Calculated properties

Crystal & Symmetry & System & Method & Remark & Result & experiment \\
\hline
SSeW & - & two-dimensional (2D) nanosheet, ε$_{biax}$ = -0.8% in plane & HSE06@PBE & doubtful & ionization potential (IP) 5.95 eV & - \\
Al$_{2}$As$_{4}$Ga$_{3}$Sb & #160 & biaxial ε$_{∥}$ = -1.6%, (0001) plane & PET-MAD-S 1.6 (machine-learned potential) & - & energy difference ΔE with respect to the unstrained lattice 5.544 meV per atom; average in-plane normal stress (+ tensile, − compressive) -2.348 GPa & - \\
ZnZrI6 & R3 & +1.5% shear strain between [11-20] and [1-100] & HSE06@PBE & - & calculated smallest valence-to-conduction band gap at the same k-point 2.538 eV & - \\
Al$_{2}$LaO$_{6}$Y & #155 & - & MACE-MPA-0 (machine-learned potential) & - & lowest zone-center optical phonon frequency (negative if imaginary) -76.41 1/cm & - \\
GaLiTe$_{2}$ & #160 & - & MACE-MPA-0 (machine-learned potential) & - & bulk modulus B$_{0}$ 27 GPa & - \\
ilmenite-type NiO$_{3}$Ti & - & uniaxial [1-100] strain of +2.4%, laterally clamped & PET-OMat-S (machine-learned potential) & - & energy difference ΔE with respect to the unstrained lattice 5.579 meV per atom; axial stress under uniaxial loading (tensile positive) 7.122 GPa & - \\
rutile-type O$_{2}$W & - & - & r2SCAN & doubtful: it includes the strain energy of another functional's geometry & ΔE$_{f}$ -2.02 eV/atom & O2W (P21/c): formation enthalpy = -570 kJ/mol (298 K) \\
rock-salt NZr & - & - & r2SCAN & - & density of states N(E) averaged over approximately E$_{F}$ ± 0.2 eV 0.324 states/eV per atom; average Fermi velocity 10.46 10⁵ m/s & - \\
AlGa$_{2}$InO$_{6}$ & #146 & - & RPBE & doubtful: it includes the strain energy of another functional's geometry & ΔE$_{f}$ -1.79 eV/atom & - \\
GeNi$_{2}$Pt$_{2}$Si$_{3}$ & #6 & under an applied pressure of 10 GPa & PBEsol & - & density of states N(E) averaged over approximately E$_{F}$ ± 0.4 eV 0.265 states/eV per atom & - \\
Ge$_{3}$HfO$_{8}$ & #8 & - & PBEsol & - & ρ$_{calc}$ 6.118 g/cm3; lattice parameter b 3.764 Å; c 6.477 Å; ∠(a, c) of the conventional cell 106.2 degrees; average Ge-site bond length (first coordination sphere) 1.906 Å & - \\
CGe$_{2}$Mn$_{2}$Y & #123 & ISPIN = 1 & PBE & - & calculated band gap 0.00 eV & - \\
AsGa & - & +4.5% axial strain in the [110] direction & HSE06 & - & calculated band gap 0.65 eV & unstrained AsGa (F-43m): band gap = 1.4 eV (300 K) \\
wurtzite BeTe & - & +1.5% biaxial strain in (0001), no Poisson relaxation & PBE & - & calculated band gap 2.26 eV & unstrained BeTe (zinc blende, F-43m): band gap = 2.8 eV (300 K, indirect, optical reflection) \\
Cl$_{12}$Cs$_{4}$HfSn & #166 & - & PBEsol & - & ΔE$_{f}$ -1.84 eV/atom & - \\
YScO3 & Imma & - & r2SCAN & - & ρ$_{calc}$ 4.798 g/cm3; average nearest-neighbor distance ⟨d$_{NN}$⟩ 2.114 Å; lattice parameter a 5.618 Å; lattice parameter b 8.121 Å; c 5.517 Å; minimum pair distance r$_{min}$ around Sc sites 2.068 Å & YScO3 (perovskite, Pnma): density = 4.931 g/cm³ (from unit-cell volume) \\
Mg3Zn2Cd3Se8 & Pm & - & LDA & - & calculated band gap 1.16 eV & - \\
wurtzite AlSb & #186 & - & PET-MAD-S 1.6 (machine-learned potential) & - & volume 29.5 Å³ per atom & AlSb (F-43m): volume = 28.86 Å³/atom (diffraction) \\
Ga$_{3}$InSb$_{4}$ & #121 & atomic ordering with Fmm2 symmetry & PBE & doubtful: it includes the strain energy of another functional's geometry & energy relative to the ordered P-4m2 structure -1.456 meV per atom & - \\
Sn5MgO6 & P4mm & +2.25% biaxial strain in the (001) plane & rev-vdW-DF2 & - & m$_{h}$* (harmonic average over directions) 1.508 m0; energy difference ΔE with respect to the unstrained lattice 8.539 meV per atom; average in-plane normal stress (+ tensile, − compressive) 3.418 GPa & - \\
HfSSe & P3m1 & -3.6% biaxial strain in the (0001) plane, other dimensions held & PBE+D3(BJ) & without LO-TO splitting & highest-frequency Γ mode without LO–TO splitting 328 1/cm & - \\
GaO$_{6}$Y$_{3}$ & #36 & +0.5% axial strain in the [001] direction & MACE-MPA-0+D3(BJ) (machine-learned potential) & - & volume 13.5 Å³ per atom & - \\
MoSSe$_{3}$W & #156 & biaxial ε$_{∥}$ = -3%, (0001) plane & PBE+D3(BJ) & - & lattice parameter a 3.149 Å; c 25.50 Å; ρ$_{calc}$ 8.322 g/cm3; average nearest-neighbor distance ⟨d$_{NN}$⟩ 2.473 Å; min. Mo–1NN distance 2.391 Å; d$_{max}$ from Mo to its first coordination shell 2.513 Å & - \\
InN$_{3}$Sc$_{2}$ & #139 & biaxial ε$_{∥}$ = -1%, (001) plane & HSE03 & - & calculated band gap 1.34 eV & - \\